DFT results

Compound	Symmetry	System	Functional	Result	lab value
RbFeO6I	P312, No. 149	neutral O_i, supercell of 27 atoms	r2SCAN	calculated largest gap near EF 0.622 eV; calculated E_LUMO − E_HOMO 0.000 eV	-
4H-tin(IV) sulfide	P63mc, No. 186	Cr_Sn, 1 out of 8	DD-r2SCANH	calculated largest gap near EF 1.064 eV; highest spin magnetic moment among all atomic sites 3.105 Bohr magnetons	undoped SnS2 (4-layer polytype, P63mc): band gap 2.22 eV (optical absorption)